{"compound": "Al1 Ga1 In1 P3", "space_group": "P3m1", "system": "started as P3m1 (form 1)", "method": "HSE06@PBE", "calculated direct gap E_g,dir [eV]": 1.713}
{"compound": "Mg1 Nb2 O6", "space_group": "P4_2/mnm", "observed": "Mg1 Nb2 O6 (Pbcn): optical gap = 4.2 eV (single crystal, 15 K, optical absorption edge)", "method": "HSE06@PBE", "calculated direct gap E_g,dir [eV]": 4.057}
{"compound": "Al1 Ga1 In2 O6", "space_group": "R3", "system": "-1% biaxial strain in the (0001) plane", "method": "HSE06@PBE", "calculated direct gap E_g,dir [eV]": 3.598}
{"compound": "Bi1 Cl12 K4 Nb1", "space_group": "R-3m", "method": "r²SCAN", "calculated direct gap E_g,dir [eV]": 0.863}